## Ba6Os2N6O in R-3
HSE06 hybrid DFT results
calculated electronic band gap: 0.00 eV

## tetragonal Zn₄Pt₂La (100) surface in P4₂/mnm, 11.3 Å thick
r²SCAN+SOC results
remark: doubtful
density of electronic states g(E) within roughly 0.2 eV on either side of the Fermi level: 0.536 states/eV per atom

## rhombohedral AlCu₂PtSc₄ in R3̄m
r2SCAN meta-GGA results
density of electronic states g(E) within roughly 0.4 eV on either side of the Fermi level: 0.609 states/eV per atom

## Ag2InGaTe4 in I-42m, (100) surface, 15.7 Å film
r2SCAN meta-GGA results
ionization potential: 4.74 eV

## Sc3Ru2Ir in P-3m1, (10-10) surface, 3.9 Å film
HSEsol results
calculated electronic band gap: 0.00 eV

## VCr3 in P4/mmm, neutral Cr vacancy (next to 8 Cr), 32-atom cell, Cr-rich
PET-OMat-S (machine-learned potential) results
formation energy E_f: 3.67 eV

## ZnPSeS2, neutral Se-on-S antisite in a sheet, 30-atom cell
HSE06 hybrid DFT results
ionization potential: 6.39 eV

## monoclinic Pt₃Mo₇W₂ in Pm, Hf-on-Mo substitution (site 3 of 4), 1 out of 14
r2SCAN meta-GGA results
density of electronic states g(E) within roughly 0.4 eV on either side of the Fermi level: 0.811 states/eV per atom

## monoclinic ordered Nb₀.₆Ta₀.₄N in Cm
GGA-PBEsol results
average volume per atom: 10.6 Å³ per atom

## monoclinic Ni₂NbTe₂Se in P2₁/m
r²SCAN+D3(BJ) results
mean interlayer d-spacing: 6.665 Å

## cubic GaNiPdSc (110) surface in F4̄3m, 8.7 Å thick
GGA-PBEsol results
work function: 3.97 eV

## rhombohedral PdMgF₆ in R3̄, Be-on-Mg substitution, 1 out of 4
HSE06 hybrid DFT results
calculated largest eigenvalue gap in the neighborhood of the Fermi level: 3.974 eV
calculated E_gap (HOMO-LUMO): 3.974 eV

## tetragonal Zn₅AgPt₄ in P4/mmm
r2SCAN meta-GGA results
density of electronic states g(E) within roughly 0.2 eV on either side of the Fermi level: 0.224 states/eV per atom

## cubic Pb₂K₂O₃ in I2₁3
r2SCAN meta-GGA results
lattice constant a: 8.448 Å
experiment: a = 8.419 Å (diffraction)

## hexagonal NiO₂ in P6₃mc, two-dimensional structure, 3L
r²SCAN+D3(BJ) results
electron affinity χ: 7.06 eV

## monoclinic NbOBrI₂ in C2
rVV10 results
formation energy from the elements: -1.53 eV per atom

## tetragonal TaGeSb in P4/nmm
HSE06 hybrid DFT results
calculated electronic band gap: 0.00 eV

## orthorhombic FeSO₄ in Pnma, neutral vacant O site (1-fold site), supercell size: 48 atoms
LC-ωPBE results
calculated largest eigenvalue gap in the neighborhood of the Fermi level: 9.665 eV
calculated E_gap (HOMO-LUMO): 9.665 eV
net spin magnetic moment per cell: 32 μB
maximum site-projected spin moment: 3.567 μB

## monoclinic SnWS₄ in Cm
r2SCAN meta-GGA results
density of electronic states g(E) within roughly 0.4 eV on either side of the Fermi level: 0.291 states/eV per atom

## tetragonal InMgCa in I4/mmm, Cd-on-Mg substitution, 1 out of 10
OFR2 results
density of electronic states g(E) within roughly 0.4 eV on either side of the Fermi level: 0.597 states/eV per atom

## Ba3Mg3In2Ge in P-62m
mBEEF results
average volume per atom: 33.1 Å³ per atom

## tetragonal Al₅Ni₂RuTi₂ (101) surface in P4/mmm, 5.7 Å thick
HSE06 hybrid DFT results
density of electronic states g(E) within roughly 0.2 eV on either side of the Fermi level: 0.412 states/eV per atom

## Pd2Cu2Sn in C2/m
HSE06 hybrid DFT results
density of electronic states g(E) within roughly 0.4 eV on either side of the Fermi level: 0.292 states/eV per atom

## cubic CoNbSi in F4̄3m
HSEsol results
calculated electronic band gap: 1.56 eV